Q: What does PBEsol+D3(BJ) give for CaLa₂Zn in #123 ((100)-plane biaxial strain: -1.6%)?
A: The volume per atom is 28.2 Å^3/atom.

Q: What does DFT-LDA give for CdHgZn₄S₆ in #156?
A: The E_f is -0.71 eV/atom.

Task: estimate the r2SCAN meta-GGA result for Ca2AgInSe4 in I-42m.
Answer: directionally averaged hole effective mass (harmonic mean) 3.658 m_e

Q: What does r2SCAN meta-GGA give for Sb2ScAlO6 in R3m?
A: The volume per atom is 13.0 Å^3/atom.

Task: estimate the DFT (PBEsol) result for BeZn₃Se₃Te in #25 (remark: without LO-TO splitting).
Answer: maximum zone-center phonon frequency (no LO-TO splitting) 485 cm-1

Q: What does SevenNet-l3i5 (machine-learned potential) give for Sr₂PtH₄ in #139 ((001)-plane biaxial strain: +1%)?
A: The strain energy is 0.798 meV per atom and the average in-plane stress (tensile positive) is 0.838 GPa.

Task: estimate the r2SCAN meta-GGA result for ordered In₀.₁₂₅Ga₀.₃₇₅Al₀.₅P in #160.
Answer: low-frequency dielectric constant 10.6

Task: estimate the DFT (PBEsol) result for InAlPBi in #26.
Answer: bulk modulus B 54 GPa

Task: estimate the HSE06 hybrid DFT result for InAl₂As₃ in #119.
Answer: theoretical band gap 1.91 eV

Q: What does r2SCAN meta-GGA give for Pb4Sn2S2TeSe3 in C2 (remark: doubtful: the cell and its end members may not have kept one structure)?
A: The enthalpy of mixing ΔH_mix from the Imm2 end members Pb₂SnSSe₂ and Pb₂SnSTe₂ is 6.559 meV per atom.

In the lab, YInO3 (P63cm) at ambient pressure shows a band gap of 3.8 eV (powder, diffuse reflectance edge).
Task: estimate the HSE06 hybrid DFT result for YInO3 in Pnma (at 1.5 GPa).
Answer: theoretical band gap 4.37 eV

Task: estimate the PET-OMat-S (machine-learned potential) result for Pb3Zn2Se2Te3 in R3m.
Answer: volume per atom 36.1 Å^3/atom

Q: What does rev-vdW-DF2 give for Y₂Pt₃PdSi₂ in #156 (remark: doubtful: it includes the strain energy of another functional's geometry)?
A: The E_f is -1.01 eV/atom.

Task: estimate the BEEF-vdW result for Ti3Au in P4/mmm (+2% biaxial strain in the (001) plane, other dimensions held).
Answer: electronic density of states near the Fermi level (within about 0.2 eV) 1.079 states/eV per atom, mean carrier speed at the Fermi energy 2.026 10⁵ m/s, strain energy 8.905 meV per atom and average in-plane stress (tensile positive) 4.559 GPa

Task: estimate the r2SCAN meta-GGA result for LiNa2SbSeS3 in Cm.
Answer: low-frequency dielectric constant 14.0

Task: estimate the DFT (PBEsol) result for KICl₂ in #194.
Answer: m_e* 0.84 m_e